Computed values

Calculations on orthorhombic LiBiO3 (Pnna) with r2SCAN+U yield a formation enthalpy of -1.42 eV atom⁻¹. Calculations on tetragonal Cs2CaGeO4 (I-4) with r2SCAN meta-GGA yield a cell volume per atom of 20.5 Å^3/atom. Calculations on hexagonal Ca2TiO3 (P63/mmc) with r2SCAN meta-GGA yield a calculated minimum vertical gap between the valence and conduction bands of 0.79 eV. Calculations on orthorhombic Hf2Si3Se (Cmcm) with r2SCAN+rVV10 yield a bulk modulus B of 129 GPa. With r2SCAN meta-GGA, we obtain for hexagonal SmMgCu (P-62m) (remark: 4f levels left out) a calculated band gap Eg of 0.00 eV. Calculations on tetragonal NaTa12Nb4W5TeSe (P4/nmm) with r2SCAN meta-GGA yield a G of 46 GPa and an elastic modulus (E) of 123 GPa. With r2SCAN+rVV10, we obtain for orthorhombic Ga3Sb2As (Cmc21) a magnetization M of 0.00 μB/atom. Calculations on a triclinic Th2U2Hf5P10(001) slab (P-1) with r2SCAN meta-GGA yield a vacuum work function of 3.74 eV. Calculations on trigonal Zn3Ga4Ge6N14 (P3) with r2SCAN meta-GGA yield a bulk modulus B of 172 GPa. With r2SCAN+rVV10, without spin-orbit coupling, averaged at 300 K, over all directions, we obtain for monoclinic BaPbS2 (P21/c) a mean hole effective mass mh* of 0.50 mₑ. Calculations on YCuS2 (Pnma) with HSE06 with spin-orbit coupling yield a calculated band gap Eg of 2.66 eV. With HSE06 hybrid DFT, we obtain for triclinic KH2S3 (P1) a calculated minimum vertical gap between the valence and conduction bands of 3.23 eV. With OFR2, we obtain for monoclinic VWAs4 (C2/m) a magnetization M of 0.00 μB/atom. With r2SCAN+rVV10, we obtain for an orthorhombic VCrP(101) slab (Pnma) a vacuum work function of 4.41 eV. Calculations on hexagonal CsBa11Th4Au24Zn8 (P6/mmm) (temperature: 1200) with PET-MAD yield a max(αa, αb, αc) − min(αa, αb, αc) for 300–1200 K (MD, universal ML potential) of 4.8 10⁻⁶/K. Calculations on a monoclinic Nb7Pd4Pt12Au4(001) slab (Cm) with r2SCAN meta-GGA yield a surface energy γ of 1.03 J/m². Calculations on ScTi3Pt3AuGe4 (Pmm2) with DFT (PBEsol) yield a magnetization M of 0.00 μB/atom. Calculations on monoclinic CuNiP2O7 (C2) with r2SCAN+U yield a maximum on-site magnetic moment of 1.72 μ_B, a Js of 0.00 T and an energy of the lowest non-ferromagnetic order relative to the ferromagnetic state of -9 meV per magnetic atom. Calculations on rhombohedral KBa3CaB3N6 (R-3m) with PBEsol ΔSCF, scaled to measurement yield an est. first 4f-to-5d transition energy of Ce(III) in absorption of 2.47 eV. Calculations on monoclinic Cu4Sc5Zr10N20 (C2/m) with r2SCAN meta-GGA (remark: the magnetic order is undecided) yield a magnetization M of 0.02 μB/atom. With r2SCAN meta-GGA, we obtain for a monoclinic Ta8MoN15(001) slab (C2/m) a surface energy γ of 1.66 J/m². Calculations on tetragonal NaAg3Hg2Ge2S8 (P-4) with DD-RSH-CAM with spin-orbit coupling yield a calculated band gap Eg of 2.30 eV. With HSE06 hybrid DFT, we obtain for triclinic Ba2SrTi3O9 (P-1) a calculated minimum vertical gap between the valence and conduction bands of 5.73 eV, a calculated Eg (with SOC) of 5.73 eV, a mass per unit volume of 3.92 g cm⁻³ and an energy above the lowest-energy combination of other phases of 48 meV atom⁻¹. With r2SCAN meta-GGA, we obtain for monoclinic NiIn3 (Cm) a mass per unit volume of 7.77 g cm⁻³, an energy above the lowest-energy combination of other phases of 2 meV atom⁻¹, a cohesive energy per atom of 3.11 eV atom⁻¹ and a DOS at the Fermi level of 0.37 per eV per atom. With GW (G0W0@r2SCAN), we obtain for In2VO4(PO4) (Amm2) a calculated band gap Eg of 5.42 eV. With r2SCAN+rVV10, we obtain for Ta14Te7Se19 (R3) a maximum on-site magnetic moment of 0.33 μ_B, a Js of 0.00 T, an absolute value of the spin polarization at EF of 13 % and an energy of the lowest non-ferromagnetic order relative to the ferromagnetic state of -8.4 meV per magnetic atom. Calculations on tetragonal Mg2RuO4 (P4122) with HSE06 hybrid DFT yield a calculated band gap Eg of 1.12 eV. With r2SCAN+rVV10, we obtain for the (11-20) surface of hcp Xe (P63/mmc) a surface energy γ of 0.08 J/m². Calculations on interstitial Ag in Cd6SnSe4S4 (P-42m) with r2SCAN+rVV10 (remark: may include the filling of a band) yield an E_bind (single Ag interstitial) of -0.70 eV. Calculations on tetragonal CsHf2Ir8Sb2 (P4/mmm) with r2SCAN meta-GGA yield a formation enthalpy of -0.64 eV atom⁻¹. With r2SCAN meta-GGA, we obtain for tetragonal SrTaO3 (I4/mcm) a bulk modulus B of 192 GPa. With r2SCAN+rVV10, we obtain for an orthorhombic LiMgMnIn12Ga2As16(111) slab (Fmm2) a surface energy γ of 0.72 J/m².